Computed values

The (110) surface plane of tetragonal Ca2ZnN2 [I4/mmm] (10.0 Å film) was studied in HSE06, where its theoretical E_g equals 1.9 eV. In experiments on bulk Ca2ZnN2 (crystalline Ca2ZnN2, I4/mmm), the band gap is 1.6 eV (powder).

A two-dimensional crystal of monoclinic H4MgCdO4 [C2/m] (1 layer) was studied in HSE06@PBE, where its theoretical E_g equals 4.2 eV.

Within LDA, the (110) surface plane of B2 ruthenium monoaluminide [Pm-3m] (4.2 Å film) is found to have a theoretical E_g of 0.0 eV. When bulk RuAl (Pm-3m) is measured, the band gap is 0 eV (metallic, no gap).

A (111) film of Zr3Al (about 8 Å thick, with Mg for the outermost Al) was studied in PBE, where its theoretical E_g equals 0.0 eV.

Within PBE, the (0001) surface plane of hexagonal WRh3 [P63/mmc] (4.4 Å film) is found to have a theoretical E_g of 0.0 eV.

Within PBEsol+D3(BJ), Tl4Al4P4Sb3As [P3m1] is found to have a theoretical E_g of 0.0 eV.

Within r2SCAN, the (100) surface of B11 TiAg [P4/nmm] (7.2 Å film) is found to have a theoretical E_g of 0.0 eV.

The (11-20) surface plane of rhombohedral rubidium hexafluoroantimonate [R-3] (11.6 Å film) was studied in HSEsol, where its theoretical E_g equals 7.6 eV.

wurtzite zinc monoselenide was studied in LDA, where its theoretical E_g equals 1.1 eV. In experiments on it, the band gap is 2.8 eV (wurtzite, 300 K, direct).

The (010) surface of TiO2-II [Pbcn] (11.0 Å film) was studied in HSE06, where its theoretical E_g equals 4.1 eV. In experiments on TiO2 (Pbcn), the band gap is 3.18 eV (powder, nanostructure, valence-loss EELS and UV-VIS diffuse reflectance).

The (10-10) surface plane of rhombohedral BaCP2 [R-3m] (7.5 Å film) was studied in HSE06@PBE, where its theoretical E_g equals 1.6 eV.

trigonal GaAlAsSb [P3m1] was studied in HSEsol, where its theoretical E_g equals 0.0 eV.

A two-dimensional crystal of rhombohedral Ti2N2ClBr [R3m] (3 layers) was studied in LDA (remark: doubtful: the gap is so narrow that the bands may be crossed or inverted), where its theoretical E_g equals 0.0 eV.

The (11-20) surface plane of trigonal CdZnSe2 [P3m1] (6.2 Å film) was studied in HSE06@PBE, where its theoretical E_g equals 2.8 eV. Experiment gives bulk CdZnSe2 (alloy, F-43m) a band gap of 2.1 eV (experimental value quoted from Adachi's 2009 compilation).

A two-dimensional crystal of monoclinic CdNiCl4 [C2/m] (2 layers) was studied in HSEsol, where its theoretical E_g equals 4.2 eV.

A two-dimensional crystal of 4H-stannic sulfide [P63mc] (1 layer) was studied in r2SCAN+D3(BJ), where its theoretical E_g equals 1.9 eV. Experiment gives bulk SnS2 (4-layer polytype, P63mc) a band gap of 2.22 eV (optical absorption).

Within HSE06@PBE, the (110) surface plane of zinc blende carborundum (6.2 Å film, hydrogen-capped) is found to have a theoretical E_g of 3.4 eV. In experiments on bulk SiC (F-43m), the band gap is 2.3 eV.

The (110) surface plane of cubic strontium boride [Pm-3m] (5.9 Å film) was studied in PBEsol, where its theoretical E_g equals 0.0 eV. In the lab, bulk SrB6 (cubic hexaboride (CaB6 type), Pm-3m) shows a band gap of 1.0 eV (20 K, ARPES).

Within HSE06@PBE, NaNO2 [Imm2] is found to have a theoretical E_g of 4.4 eV. In the lab, NaNO2 (Imm2) shows an optical gap of 3.14 eV (single crystal, 298 K, approximate, optical absorption edge).

Rb4IrCuC4 [P-3m1] was studied in r2SCAN, where its theoretical E_g equals 0.7 eV.

Within PBE0@PBE, a two-dimensional crystal of In4Ga2SeS5 is found to have a theoretical E_g of 3.1 eV.

The (11-20) surface plane of trigonal ScAlN2 [P3m1] (10.0 Å film) was studied in HSE06, where its theoretical E_g equals 3.2 eV.

Within LDA, the (11-20) surface plane of rhombohedral GaAlN2 [R-3m] (7.4 Å film) is found to have a theoretical E_g of 0.0 eV.

Within HSE03, orthorhombic zirconium titanate [P21212] is found to have a theoretical E_g of 4.0 eV. Measurements on ZrTiO4 (alloy, Pbcn) find a band gap of 3.65 eV (diffuse reflectance at room temperature).

Within PBE+D3(BJ), a sheet of W2MoS5Te [Cm] (1 layer) is found to have a theoretical E_g of 1.7 eV.

Within PBE+D3(BJ), monoclinic Li3PSe3S [Cm] is found to have a theoretical E_g of 2.0 eV.

Within PBEsol, cubic Y4MgZnS8 [F-43m] is found to have a theoretical E_g of 1.0 eV.

The (010) surface plane of orthorhombic Ta2NbN3 [Imm2] (13.5 Å film) was studied in PBEsol, where its theoretical E_g equals 0.0 eV.

rhombohedral Sn4S6TeSe [R3m] was studied in r2SCAN, where its theoretical E_g equals 0.6 eV.

Within PBEsol, the (001) surface of rock-salt CaO [Fm-3m] (11.9 Å film) is found to have a theoretical E_g of 3.0 eV. In experiments on bulk CaO (NaCl type, Fm-3m), the band gap is 7.0 eV (approximate value).

hexagonal VReB4 [P-6m2] was studied in PBEsol, where its theoretical E_g equals 0.0 eV.

Within PBEsol, a two-dimensional crystal of rhombohedral Nb3MoS8 [R3m] (1 layer) is found to have a theoretical E_g of 0.0 eV.